Ni2Rh4Ti2B(101) surface in I4/mmm, no. 139, t_film = 4.4 Å
functional: PET-OMat-S (machine-learned potential)
surface formation energy: 1.94 J/m²

IrRuO4(110) surface in I41md, no. 109, t_film = 8.9 Å
functional: r2SCAN+rVV10
surface formation energy: 2.46 J/m²

PdYMg, (001) thin film, ≈13-Å-thick layer with the outermost Y substituted by Lu, indices in the ordered crystal's lattice basis
functional: HSE06
calculated bandgap energy: 0.00 eV

TiHf3S5Se3 in Cm, no. 8
functional: PET-MAD-S 1.6+D3(BJ) (machine-learned potential)
compression modulus: 36 GPa

KIO2F2 in Pca21, (100) surface, 12.4 Å film
functional: r2SCAN
electron affinity (EA): 2.01 eV

CoMoTa2 in P4/mmm, no. 123
functional: EAM (force field)
single-crystal elastic constant C44: 87.91 GPa
ν_VRH: 0.342
longitudinal wave speed cL in a polycrystal: 4.423 km/s
transverse elastic wave velocity in the polycrystal: 2.167 km/s
θD^el: 289.7 K

SrPdAgSi2 in I-4m2, (100) surface, 8.7 Å film
functional: r2SCAN+rVV10
workfunction: 3.83 eV

Rb2HOBr in P21/m, no. 11
functional: HSE06
calculated bandgap energy: 4.91 eV

AlGa2BAs4 in P-42m, no. 111, beryllium dopant on an aluminum site, 1 of 8 replaced
functional: r2SCAN
a: 5.446 Å
cell length c: 5.425 Å
⟨dNN⟩ (dopant site, 4-fold coordination): 2.271 Å
change in average atomic volume: -0.940 %

SnInLaCa3Ge4 in Pm, no. 6
functional: PBEsol
average volume per atom: 24.1 Å^3/atom

Al6Sr5 in P-6m2, no. 187
functional: r2SCAN
a: 5.832 Å
cell length c: 10.81 Å

NbGaSr2O6 in I4/m, no. 87
functional: HSE06
calculated Eg (direct): 4.958 eV
experiment: band gap 3.8 eV (powder, diffuse reflectance)